DFT results

CHGNet 0.3.0+D3(BJ) (machine-learned potential) run on SC16 GaAs [Pa-3], +2.25% biaxial strain in the (111) plane, other dimensions held (remark: without LO-TO splitting) finished: highest phonon wavenumber at q = 0 (without LO–TO splitting) = 171 cm^-1 [experiment: unstrained GaAs (F-43m): highest zone-centre phonon 269.1 cm⁻¹ (polycrystal, 295 K, micro-Raman)]
BEEF-vdW run on AuScO₂ [R3̄m, no. 166] (remark: without LO-TO splitting) finished: highest phonon wavenumber at q = 0 (without LO–TO splitting) = 618 cm^-1
PET-MAD-S 1.6 (machine-learned potential) run on HgMg₂Ge [Fm3̄m, no. 225] (remark: without LO-TO splitting) finished: highest phonon wavenumber at q = 0 (without LO–TO splitting) = 201 cm^-1
DFT (r2SCAN) run on SnSi3 [C2/m] (remark: without LO-TO splitting) finished: highest phonon wavenumber at q = 0 (without LO–TO splitting) = 504 cm^-1